| crystal | space group | system | method | remark | result | measured |
|---|---|---|---|---|---|---|
| rhombohedral CrCl3 | - | - | DFT-HSE06 | - | magnetic moment per atom 0.8 μ_B/atom | saturation moment per atom 0.75 μB (rhombohedral low-temperature phase, in a saturating field, 2 K, magnetization) |
| InGaN2 | R-3m | on the lattice of InAlN2 | DFT-PBE | without LO-TO splitting | highest phonon wavenumber at q = 0 (without LO–TO splitting) 593 1/cm | - |
| Sn3C | P3m1 | - | r2SCAN+rVV10 | - | computed band gap 0.0 eV | - |
| CuAu-ordered Ga2PAs | - | - | HSE06@PBE | - | computed band gap 1.9 eV | Ga2PAs (alloy, F-43m): band gap 2.0 eV (300 K) |
| TiAu2 | I4/mmm, #139 | -0.8% biaxial strain in the (001) plane | DFT-PBE | - | magnetic moment per atom 0.1 μ_B/atom | - |
| Au7In3 | C2 | - | DFT-PBE | - | crystallographic density Dx 14.76 g/cc; mean nearest-neighbour (NN) spacing 2.899 angstrom; cell length a 10.19 angstrom; lattice parameter b 5.157 angstrom; lattice constant c 8.035 angstrom; lattice angle β of the conventional cell 113.3 degrees | Au7In3 (Au7In3 type, P-3): density 15.79 g/cm³ (measured density) |
| Zr3HfO8 | Pmm2, #25 | +1% uniaxial strain along [001] | DFT-r2SCAN | - | average electron effective mass 0.89 m₀ | - |
| InI3 | - | two-dimensional (2D) nanosheet | DFT-PBEsol | - | electron affinity (EA) 4.5 eV | - |
| PtMoTe4 | - | two-dimensional (2D) nanosheet | DFT-PBE | - | magnetic moment per atom 0.1 μ_B/atom | - |
| fluorite CdF2 | Fm-3m | - | HSE06@PBE | - | computed minimum direct energy gap 5.615 eV | smallest direct gap 8.4 eV |
| Pd2NiSi6 | Immm | - | DFT-PBEsol | - | crystallographic density Dx 5.452 g/cc; mean nearest-neighbour (NN) spacing 2.377 angstrom; cell length a 3.898 angstrom; lattice parameter b 5.854 angstrom; lattice constant c 11.75 angstrom; average Pd-site bond length (8 nearest neighbors) 2.488 angstrom | - |
| Li4TaBiNb2O12 | R3 | +1.5% uniaxial strain along [0001] | optB88-vdW | - | average electron effective mass 2.45 m₀ | - |